Computed values

formula & space group & system & theory & remark & result & measured \\
\hline
cubic RbBH4 & F-43m & (001) surface, thickness t = 10.4 Å & PBE+D3 & - & calculated minimum vertical band gap 5.608 eV & - \\
MgCdTe2 & R3m & (11-20) surface, 4.6 Å film & HSE06 & - & VBM depth below vacuum 6.20 eV & - \\
indium aluminum gallium phosphide In8Al3GaP12 & P1 & - & PBE+D4 & - & direction-averaged hole mass mh (harmonic mean) 0.201 m_e & - \\
ordered Zr0.5Hf0.5O2 & I-4m2 & - & PET-OMat-S (machine-learned potential) & - & average volume per atom 14.4 Å^3/atom & - \\
ordered W0.5Mo0.5N & P3m1 & (11-20) surface, thickness t = 4.4 Å & PBE & - & WF 3.36 eV & - \\
niobium tungsten molybdenum silicide NbWMoSi6 & I4mm & neutral V(Nb), supercell size: 36 atoms, reference: pure elements & PET-OMAD-S (machine-learned potential) & - & formation enthalpy 4.49 eV & - \\
Pt3Se4Te2 & P3m1 & sheet, 1 layer thick & PBE & doubtful: it includes the strain energy of another functional's geometry & E_form -0.31 eV per atom & - \\
WMo2S3Se3 & - & sheet & PBEsol & doubtful & VBM depth below vacuum 5.67 eV & - \\
potassium iodide KI & - & (001) film, t ≈ 11 Å, outermost K atoms replaced with Cs & PBE & - & average distance from each atom to its closest neighbor 3.598 Å; separation of the outermost nuclei along the surface normal 7.744 Å; nearest-neighbor distance between a substituted site and the rest of the film 3.599 Å & - \\
CrPS4 & C2/m & sheet, 2-layer-thick film & LDA & - & E_vac − E_CBM 5.37 eV & - \\
Ca2NBr & R-3m & (11-20) surface, thickness t = 7.3 Å & SCAN & - & E_vac − E_CBM 1.54 eV & - \\
wurtzite ZnO & P6_3mc & (10-10) surface, thickness t = 11.4 Å & PBE & - & E_vac − E_CBM 4.90 eV & electron affinity = 4.6 eV ((10-10) face) \\
BP & P3m1 & C(P) (site 1 of 2), substituted fraction x = 1/18 & LDA & doubtful: it includes the strain energy of another functional's geometry & substitution energy 1.59 eV & - \\
face-centered cubic Rh & - & (111) surface, thickness t = 10.9 Å & PBEsol & - & surface formation energy 2.44 J m-2 & - \\
titanium hafnium niobium carbide TiHfNbC3 & P3m1 & - & PBE & - & DOS within ~0.4 eV of EF 0.255 states/eV per atom & - \\
calcium iridium oxide Ca2Ir3O8 & R-3m & - & PBE & doubtful: it includes the strain energy of another functional's geometry & E_form -1.54 eV per atom & - \\
Co2Al intermetallic & P-3m1 & (11-20) surface, thickness t = 5.9 Å & r²SCAN & - & net magnetic moment μ 0.89 μB/atom & - \\
marcasite-type OsP2 & - & - & PET-OMat-S (machine-learned potential) & - & G_VRH 128.3 GPa; Young's modulus (Voigt–Reuss–Hill average) 318.4 GPa; Hill-averaged Poisson ratio 0.241; longitudinal wave speed cL in a polycrystal 6.349 km/s; vt (polycrystal) 3.707 km/s; θD from the mean sound velocity 496.8 K & - \\
ordered FeGa1.5Al1.5 & P2/m & neutral V(Ga) (site 1 of 3), cell size N_atoms = 32 & PBE & - & mean outward relaxation of the nearest neighbours around the defect -0.027 Å; maximum atomic displacement in the host lattice 0.291 Å & - \\
ZrPt2Se3Te3 & Cm & sheet, 1 layer thick & r2SCAN+D3(BJ) & - & average distance from each atom to its closest neighbor 2.592 Å; separation of the outermost nuclei along the surface normal 3.338 Å; lattice parameter along the a axis 3.841 Å; b 19.38 Å & - \\
ZrO2 & P42/nmc & neutral Zr vacancy, 24-atom cell & PBEsol & - & mean outward relaxation of the nearest neighbours around the defect 0.059 Å; maximum atomic displacement in the host lattice 0.271 Å & - \\
1T-TiTe2 & P-3m1 & sheet, 2-layer-thick film & PBE+D3(BJ) & - & DOS within ~0.2 eV of EF 0.469 states/eV per atom & - \\
cadmium nickel selenide CdNiSe2 & R3m & - & PET-OMat-S (machine-learned potential) & - & second-order elastic constant C44 3.85 GPa; Hill-averaged Poisson ratio 0.429; longitudinal wave speed cL in a polycrystal 3.403 km/s; vt (polycrystal) 1.200 km/s; θD from the mean sound velocity 141.2 K & - \\
β-Si3N4 & - & (0001) surface, thickness t = 5.8 Å & AM05 & - & E_vac − E_CBM 3.76 eV & Si3N4 (amorphous): electron affinity = 2.1 eV \\